{"compound": "Ge7Si5", "space_group": "C2", "method": "DFT (LDA)", "volume [A^3/atom]": 18.8}
{"compound": "manganese chromium germanide MnCrGe2", "space_group": "Fm-3m", "method": "DFT (PBE)", "volume [A^3/atom]": 13.3}
{"compound": "Ruddlesden-Popper MoO4Sr2", "method": "LAK", "volume [A^3/atom]": 14.5}
{"compound": "strontium lanthanum niobium oxide Sr2LaNbO6", "space_group": "Pmm2", "system": "+3% biaxial strain in the (001) plane", "method": "PET-OMat-S (machine-learned potential)", "volume [A^3/atom]": 18.4}
{"compound": "P4Te3", "space_group": "R-3m", "method": "DFT (LDA)", "volume [A^3/atom]": 21.7}
{"compound": "hafnium tantalum niobium carbide HfTa2Nb2C5", "space_group": "R-3m", "method": "DFT (PBE)", "volume [A^3/atom]": 11.5}
{"compound": "lithium zinc thiophosphate", "space_group": "I-4", "system": "-4.5% biaxial strain in the (001) plane", "method": "DFT (LDA)", "volume [A^3/atom]": 19.2, "experiment": "unstrained LiZnPS4 (I-4): volume = 20.96 Å³/atom (diffraction)"}
{"compound": "La5Pb3 intermetallic", "space_group": "P63/mcm", "method": "DFT (PBE)", "volume [A^3/atom]": 35.5}